Simulation summary

Compound & Space group & System & experimental value & Method & Remark & V/N [A^3/atom] \\
\hline
Cu3Al3N2F6 & P-4m2 & at 2 GPa & - & PET-MAD-S 1.6 (machine-learned potential) & - & 10.1 \\
AsGaInN & P3m1 & - & - & PET-MAD-S 1.6+D3(BJ) (machine-learned potential) & - & 18.7 \\
N$_3$NbTi$_2$ & Immm & - & - & PBEsol & - & 9.7 \\
GeHfO$_4$ & I$\bar{4}$m2 & - & GeHfO4 (I41/a): volume = 10.34 Å³/atom (diffraction) & LDA & - & 12.0 \\
NaLaTi2O6 & I-42m & +1.2% biaxial strain in the (001) plane & - & SevenNet-0 (machine-learned potential) & - & 12.0 \\
In3Ga2AlN6 & P3m1 & - & - & PET-OMAD-S (machine-learned potential) & - & 13.3 \\
NbO$_8$Sc$_2$Ta & P2 & under uniaxial strain of -1.5% in the [001] direction & - & r2SCAN & - & 11.6 \\
Au$_2$MgO$_4$Si & P$\bar{3}$m1 & - & - & PBE & - & 13.8 \\
Ni$_3$O$_6$S & R3 & +1.5% equibiaxial strain in (0001) & - & r2SCAN+rVV10 & not the ground state & 9.2 \\
cubic BaO$_3$Ti & Pm$\bar{3}$m & +1.5% equibiaxial strain in (110) & unstrained BaO3Ti (Pm-3m): volume = 13.61 Å³/atom (diffraction) & PBE & - & 13.4 \\
S$_3$W & Pm$\bar{3}$m & -1.2% equibiaxial strain in (111) & - & r2SCAN & - & 25.1 \\
3R-WS2 & R3m & +0.8% uniaxial strain along [11-20] & unstrained WS2 (R3m): volume = 17.74 Å³/atom (diffraction) & PBE+D3(BJ) & - & 17.4 \\
NaS$_3$Ta & R3m & at 2 gigapascals & - & PBEsol & - & 21.6 \\
AgCuMg & Imma & under uniaxial strain of +1% in the [010] direction & - & PET-OMAD-S (machine-learned potential) & - & 16.3 \\
GeMoSiZr & Pmmm & - & - & r2SCAN & - & 16.6 \\
Ge$_4$Si$_3$Sn & R3m & -1.5% equibiaxial strain in (0001) & - & LDA & - & 22.4 \\
Mg3ZnO4 & R-3m & -2% biaxial strain in the (0001) plane & - & rigid-ion Morse (force field) & - & 9.1 \\
NiSi & P6$_3$/mmc & initial structure: NiAs type & NiSi (Pnma): volume = 12.10 Å³/atom (diffraction) & RPBE & - & 13.2 \\
BiMn & P6$_3$/mmc & - & volume = 24.50 Å³/atom (diffraction) & PBEsol & - & 21.6 \\
Hg$_2$S$_3$SeZn$_2$ & P3m1 & - & - & WC & - & 23.1 \\
C$_3$GePb$_4$ & Amm2 & - & - & PBEsol & - & 21.6 \\
AgCaGe & P$\bar{6}$2m & +1.5% equibiaxial strain in (0001) & - & rSCAN & - & 21.8 \\
CaIrO3-type Ga2O3 & Cmcm & - & Ga2O3 (C2/m): volume = 10.44 Å³/atom (273 K, diffraction) & PBEsol & - & 9.3 \\
Na6ZnSn2 & C2/m & - & volume = 28.26 Å³/atom (293 K, diffraction) & PBEsol & - & 27.5 \\
Si$_2$TiV & Cmmm & at 12 gigapascals & - & RPBE & - & 13.1 \\
NbO$_6$Sr$_2$Ti & P4/mmm & - & - & PBEsol & - & 12.4 \\
KMnP & P4/nmm & -1.5% equibiaxial strain in (001) & unstrained KMnP (P4/nmm): volume = 22.77 Å³/atom (diffraction) & PET-OMat-S (machine-learned potential) & not the ground state & 25.2 \\
Mo$_3$Nb & C2/m & R$\bar{3}$m-ordered & - & SevenNet-0 (machine-learned potential) & - & 16.5 \\
Mg$_8$S$_4$Se$_3$Te & P3m1 & +2.25% equibiaxial strain in (0001) & - & PBE & - & 26.4 \\
CdZnS2 & P3m1 & +0.5% biaxial strain in the (0001) plane & - & Stillinger-Weber (force field) & - & 22.3 \\
fcc Au & - & - & volume = 16.88 Å³/atom (293 K, diffraction) & r2SCAN & - & 17.6 \\
beta-HgS & F-43m & - & volume = 25.05 Å³/atom (diffraction) & PET-OMat-S (machine-learned potential) & - & 27.0 \\